In experiments on NiFe (tetrataenite, P4/mmm), the density is 8.275 g/cm³ (calculated from cell). NiFe (Pm$\bar{3}$m) was studied in GGA-PBE, where its crystallographic density D$_{x}$ equals 8.200 g/cm³, its mean nearest-neighbour (NN) spacing equals 2.470 Å, its length of lattice vector a equals 2.852 Å and its shortest Ni–X distance (X any atom) equals 2.470 Å.

CdNiO$_{2}$ (R$\bar{3}$m) was studied in LDA, where its maximum spin magnetic moment on a single atom equals 1.434 Bohr magnetons.

ordered Ge$_{0.5}$Si$_{0.5}$O$_{2}$ (P2$_{1}$) (under uniaxial strain of +2% in the [100] direction) was studied in HSE06@PBE, where its calculated band gap E$_{g}$ equals 5.89 eV.

Within PBE+U, Sr2MnFe2O6 (C2/m) is found to have a length of lattice vector a of 9.725 Å, a b-axis lattice constant of 5.925 Å, a lattice constant c of 6.201 Å and a conventional unit-cell parameter β of 118.9 degrees.

HfNbAlC (P$\bar{3}$m1) was studied in PET-OMat-S (machine-learned potential), where its ΔH$_{f}$ equals -0.63 eV per atom.

Within GGA-PBE, MgZnGe$_{2}$O$_{6}$ (R3) is found to have an average electron effective mass of 0.27 m0.

Within SevenNet-0 (machine-learned potential), TiTe (F$\bar{4}$3m) is found to have an energy per atom referenced to the NiAs-type structure of 625.7 meV/atom.

In2GaAlO6 (Cm) was studied in MS2, where its average electron effective mass equals 0.22 m0.

sudburyite (PdSb) was studied in r²SCAN, where its density of states within about 0.2 eV of the Fermi energy equals 0.437 states/eV per atom and its mean magnitude of the group velocity on the Fermi surface equals 8.010 10⁵ m/s.

VSnS$_{2}$Se$_{2}$ (P3m1) (ε$_{biax}$ = -0.8% in the (0001) plane) was studied in LDA, where its net magnetization equals 0.17 μ_B/atom.

Measurements on MoB2 (P6/mmm) find a volume of 8.27 Å³/atom (diffraction). Within SevenNet-0 (machine-learned potential), MoB$_{2}$ (P6$_{3}$/mmc) is found to have a volume per atom of 9.2 Å³/atom.

rutile GeO$_{2}$ (P4$_{2}$/mnm) was studied in LAK, where its m$_{h}$* (harmonic average over directions) equals 1.372 m0.

Experimentally, unstrained PbFCl (P4/nmm) has a volume of 20.40 Å³/atom (diffraction). PbFCl (P6$_{3}$/mmc) (under uniaxial strain of +0.5% in the [0001] direction) was studied in PET-MAD-S 1.6 (machine-learned potential), where its volume per atom equals 21.3 Å³/atom.

Within GGA-PBEsol, Lu$_{3}$GaN$_{4}$ (Pm$\bar{3}$m) is found to have a volume per atom of 12.4 Å³/atom.

TaMoS$_{2}$Se$_{2}$ (P$\bar{6}$m2) was studied in GGA-PBE, where its density of states within about 0.2 eV of the Fermi energy equals 0.450 states/eV per atom.

KLaHf$_{2}$O$_{6}$ (P4/mmm) was studied in MACE-MPA-0 (machine-learned potential) (remark: without LO-TO splitting), where its highest phonon wavenumber at q = 0 (without LO–TO splitting) equals 769 cm-1.

fluorite-type CoSi$_{2}$ (Fm$\bar{3}$m) (biaxially strained by +2% in the (001) plane, cell otherwise fixed) was studied in PW91, where its frequency of the lowest Γ-point optical mode (negative values denote imaginary frequencies) equals 289.1 cm-1.

Experimentally, ZnS (F-43m) has a volume of 19.78 Å³/atom (diffraction). cubic ZnS was studied in GGA-PBEsol, where its volume per atom equals 19.2 Å³/atom.

AlVO$_{4}$ (P$\bar{4}$2$_{1}$m) was studied in LDA, where its calculated minimum direct band gap equals 1.097 eV.

Ga$_{5}$P$_{3}$AsSb (Cm) was studied in LDA, where its calculated band gap E$_{g}$ equals 0.00 eV.

Within GGA-PBE, In2AlSb3 (I-4m2) is found to have a bulk modulus B of 41 GPa.

Measurements on Si (Ia-3) find a volume of 18.26 Å³/atom (diffraction). BC8 Si was studied in WC, where its volume per atom equals 18.1 Å³/atom.

Within HSEsol, an ultrathin sheet of Bi$_{2}$SeTe$_{2}$ is found to have a calculated band gap E$_{g}$ of 1.32 eV.

Within GGA-PBE, LuS (F$\bar{4}$3m) is found to have a density of states within about 0.2 eV of the Fermi energy of 0.489 states/eV per atom, a mean magnitude of the group velocity on the Fermi surface of 6.006 10⁵ m/s and an energy relative to the rock-salt phase of 369.6 meV/atom.